AgTlSe2 (#166), +2.4% biaxial strain in the (11-20) plane, other dimensions held
functional: HSE06
remark: doubtful: the cells may differ in a second way, such as a distortion that only some of them made, so their differences needn't come from the stated change
calculated band gap: 0.0 eV
experiment: unstrained AgTlSe2 (phase not stated): band gap 0.72 eV

Br3F (#36), at 2 GPa
functional: DD-r²SCANH
calculated band gap: 3.3 eV

Ag4Sn (I4/m)
functional: GGA-PBEsol
calculated band gap: 0.0 eV

cubic YOH (#216)
functional: HSE12
calculated band gap: 5.4 eV
experiment: YOH (fcc): optical gap 3.6 eV (film, direct allowed transitions, approximate value)

InGaAlSb2As (Cc)
functional: GW (G₀W₀@HSE06)
calculated band gap: 1.3 eV

BaMoO4 (P21/m)
functional: GGA-PBEsol
calculated band gap: 4.1 eV
experiment: BaMoO4 (I41/a): optical gap 4.43 eV (at an unstated temperature, by optical absorption, on a single crystal)

Cs2AgCl7 (#139)
functional: HSE06
calculated band gap: 1.7 eV

MgAl2GeN4 (#121)
functional: TPSS
calculated band gap: 3.4 eV

MgZrIrCo (#216), +3% biaxial strain in the (110) plane
functional: HSE06
calculated band gap: 0.0 eV

KGaSe2 (#140)
functional: GGA-PBEsol
calculated band gap: 1.9 eV

Nb6RuSn (#200)
functional: optB88-vdW
calculated band gap: 0.0 eV

Au2HPS4 (#1), +3% biaxial strain in the (001) plane, other dimensions held
functional: HSE06
calculated band gap: 3.2 eV